Simulation summary

According to PBE, CsLiBr2 in P4/nmm has an a of 5.229 angstrom, a length of lattice vector c of 10.12 angstrom, a volumetric mass density of 3.595 g/cm³, a nearest-neighbor distance averaged over all atoms of 2.870 angstrom and a shortest interatomic distance d$_{min}$ of 2.518 angstrom.
When PbBi2Te4 (R-3m) is measured, a = 4.442, c = 41.778 Å (powder X-ray diffraction) and the density is 7.92 g/cm³ (trigonal). At the r²SCAN+rVV10 level, rucklidgeite (PbBi2Te4) in R-3m shows an a of 4.448 angstrom, a length of lattice vector c of 42.82 angstrom, a volumetric mass density of 7.710 g/cm³, a nearest-neighbor distance averaged over all atoms of 3.135 angstrom and an average layer spacing d$_{avg}$ of 14.27 angstrom.
According to r²SCAN, Zr substituting for Ti in TiGeSi in Fdd2 (12.5% Zr) has an a of 4.946 angstrom, a unit cell dimension b of 8.696 angstrom, a length of lattice vector c of 8.491 angstrom, a mean distance between the dopant and its 10 nearest neighbours of 2.800 angstrom and a volumetric strain based on volume per atom of 2.217 %.
At the PBE level, a substitutional N impurity at the O site (NO) (next to 1 Sb) in BiCs$_{2}$O$_{4}$Sb in C2, monoclinic (25% N) shows an a of 8.530 angstrom, a unit cell dimension b of 9.893 angstrom, a length of lattice vector c of 6.031 angstrom, a mean dopant–nearest-neighbour distance of 2.022 angstrom and a volumetric strain based on volume per atom of 3.497 %.
At the PBEsol level, CdLiPd$_{6}$ in P4/mmm, tetragonal shows an a of 3.904 angstrom, a length of lattice vector c of 7.721 angstrom, a volumetric mass density of 10.70 g/cm³, a nearest-neighbor distance averaged over all atoms of 2.708 angstrom and a mean interatomic distance between palladium and its 12 nearest neighbouring atoms of 2.750 angstrom.
At the PBEsol level, a substitutional Si impurity at the Ga site (SiGa) in Al$_{3}$GaO$_{6}$ in R3, rhombohedral (1 in 4) shows an a of 4.840 angstrom, a length of lattice vector c of 13.13 angstrom, a mean distance between the dopant and its 6 nearest neighbours of 1.847 angstrom and a volumetric strain based on volume per atom of 0.418 %.
According to PBE+D3(BJ), a substitutional Sb impurity at the Te site (SbTe) in Ga$_{4}$Se$_{3}$Te in P3m1, trigonal (1 in 4) has an a of 3.822 angstrom, a mean distance between the dopant and its 3 nearest neighbours of 2.659 angstrom and a volumetric strain based on volume per atom of -0.839 %.
According to PBEsol, C substituting for Ge (site 4 of 6) in Ge6STe5 in P1 (1 in 12) has an a of 4.188 angstrom, a unit cell dimension b of 6.998 angstrom, a length of lattice vector c of 10.73 angstrom, a mean distance between the dopant and its 6 nearest neighbours of 2.842 angstrom and a volumetric strain based on volume per atom of -2.721 %.
According to PBEsol, a substitutional P impurity at the Se site (PSe) (next to 2 Mo and 1 W) in a sheet of MoS$_{4}$Se$_{2}$W$_{2}$ (1 in 6) has an a of 3.186 angstrom, a unit cell dimension b of 16.56 angstrom, a height difference Δz between the highest and lowest atoms of 3.304 angstrom, a mean distance between the dopant and its 3 nearest neighbours of 2.418 angstrom and a change in the in-plane area per atom of 0.141 %.
In the lab, RuSi (Pm-3m) shows a = 2.9 Å (α, CsCl type). According to PBE, CsCl-type RuSi in Pm-3m has an a of 2.936 angstrom.
According to PBEsol, GeSiC in P3m1 has an a of 3.304 angstrom and a length of lattice vector c of 8.744 angstrom.
According to PBE, LuO$_{8}$Ta$_{2}$Y in P2, monoclinic has an a of 5.120 angstrom, a unit cell dimension b of 5.568 angstrom and a length of lattice vector c of 5.302 angstrom.
At the PBEsol level, a sheet of GeBi2Te4 (under +1% of biaxial strain in its plane) shows an a of 4.336 angstrom and a height difference Δz between the highest and lowest atoms of 10.82 angstrom.
At the PBE level, AlInN$_{6}$Sc$_{4}$ in Cmmm, orthorhombic shows an a of 4.493 angstrom, a unit cell dimension b of 13.45 angstrom and a length of lattice vector c of 4.487 angstrom.
According to PBEsol, AuCuSb$_{2}$ in P$\bar{3}$m1, trigonal has an a of 4.289 angstrom, a length of lattice vector c of 5.243 angstrom, a volumetric mass density of 10.02 g/cm³, a nearest-neighbor distance averaged over all atoms of 2.684 angstrom and a shortest interatomic distance d$_{min}$ of 2.621 angstrom.
At the PBEsol level, Nb substituting for Mo in MoCoSi in F-43m (1 in 8) shows an a of 5.497 angstrom, a mean distance between the dopant and its 4 nearest neighbours of 2.389 angstrom and a volumetric strain based on volume per atom of 0.549 %.
At the r²SCAN level, Al$_{4}$As$_{2}$PSb in Pm, monoclinic shows an a of 6.673 angstrom, a unit cell dimension b of 4.055 angstrom and a length of lattice vector c of 7.028 angstrom.
According to PBE, CdZnSSe in Pmm2 (under +2% of biaxial strain in the (010) plane ({100} on the underlying tetragonal axes)) has an a of 4.059 angstrom, a unit cell dimension b of 4.156 angstrom and a length of lattice vector c of 6.004 angstrom.
As measured, YZn (Pm-3m) has a = 3.577 Å. According to PBEsol, B2 YZn has an a of 3.511 angstrom.
In experiments on RbF (Fm-3m), a = 5.63 Å (NaCl structure, x-ray diffraction) and the density is 3.86 g/cm³ (halite type). According to PBEsol, rock-salt rubidium fluoride in Fm$\bar{3}$m, cubic has an a of 5.609 angstrom, a volumetric mass density of 3.931 g/cm³, a nearest-neighbor distance averaged over all atoms of 2.805 angstrom and a mean interatomic distance between rubidium and its 6 nearest neighbouring atoms of 2.805 angstrom.
According to PBE, a substitutional Zn impurity at the Cu site (ZnCu) in Cu$_{2}$Mg in Fd$\bar{3}$m, cubic (1 in 16) has an a of 7.063 angstrom, a mean distance between the dopant and its 6 nearest neighbours of 2.501 angstrom and a volumetric strain based on volume per atom of 0.687 %.
At the PBE level, CaO$_{5}$Ti$_{2}$ in Pmmn, orthorhombic shows an a of 3.605 angstrom, a unit cell dimension b of 11.74 angstrom, a length of lattice vector c of 5.038 angstrom, a volumetric mass density of 3.361 g/cm³, a nearest-neighbor distance averaged over all atoms of 1.887 angstrom and a shortest interatomic distance d$_{min}$ of 1.714 angstrom.
According to PBE, NbP$_{2}$V in Imm2, orthorhombic has an a of 3.246 angstrom, a unit cell dimension b of 3.287 angstrom, a length of lattice vector c of 11.05 angstrom, a volumetric mass density of 5.796 g/cm³, a nearest-neighbor distance averaged over all atoms of 2.450 angstrom and a shortest interatomic distance d$_{min}$ of 2.414 angstrom.
According to PBEsol, Ge$_{2}$Si$_{3}$Sn in P3m1, trigonal has an a of 4.021 angstrom, a length of lattice vector c of 9.912 angstrom, a volumetric mass density of 4.166 g/cm³, a nearest-neighbor distance averaged over all atoms of 2.430 angstrom and a shortest distance between non-H atoms of 2.356 angstrom.
According to PBE, BaPbNb2O6 in P4/mmm has an a of 5.804 angstrom and a length of lattice vector c of 4.099 angstrom.
According to PBE, a substitutional Ga impurity at the Ge site (GaGe) in GeSi$_{2}$ in C2/m, monoclinic (25% Ga) has an a of 13.12 angstrom, a unit cell dimension b of 3.912 angstrom, a length of lattice vector c of 5.604 angstrom, a mean distance between the dopant and its 4 nearest neighbours of 2.457 angstrom and a volumetric strain based on volume per atom of 0.526 %.
According to LDA, MoN$_{2}$Ta in P$\bar{3}$m1, trigonal has an a of 2.849 angstrom, a length of lattice vector c of 5.694 angstrom, a volumetric mass density of 12.65 g/cm³, a nearest-neighbor distance averaged over all atoms of 2.171 angstrom and a shortest interatomic distance d$_{min}$ of 2.167 angstrom.
According to PBE, Ge$_{5}$N$_{8}$Si in Pm, monoclinic has an a of 8.039 angstrom, a unit cell dimension b of 3.081 angstrom and a length of lattice vector c of 8.054 angstrom.
According to PBEsol, a substitutional Ti impurity at the Zr site (TiZr) in rock-salt zirconium mononitride (1 in 16) has an a of 4.534 angstrom, a mean distance between the dopant and its 6 nearest neighbours of 2.222 angstrom and a volumetric strain based on volume per atom of -1.152 %.
At the PBE+D3(BJ) level, Bi substituting for Te in In2Ga2Se3Te in P3m1 (1 in 4) shows an a of 3.965 angstrom, a length of lattice vector c of 16.66 angstrom, a mean distance between the dopant and its 3 nearest neighbours of 2.743 angstrom and a volumetric strain based on volume per atom of -0.508 %.
At the PBEsol level, a substitutional Sr impurity at the Y site (SrY) in Bi$_{2}$GdPt$_{2}$Y in R3m, rhombohedral (1 in 4) shows an a of 4.738 angstrom, a length of lattice vector c of 23.22 angstrom, a mean distance between the dopant and its 4 nearest neighbours of 3.011 angstrom and a volumetric strain based on volume per atom of 1.588 %.
At the PBEsol level, a nanosheet of Al$_{2}$NP shows an a of 3.486 angstrom, a nearest-neighbor distance averaged over all atoms of 1.921 angstrom, a height difference Δz between the highest and lowest atoms of 0.000 angstrom, a mean interatomic distance between nitrogen and its 3 nearest neighbouring atoms of 1.853 angstrom and a mean interatomic distance between phosphorus and its 3 nearest neighbouring atoms of 2.210 angstrom.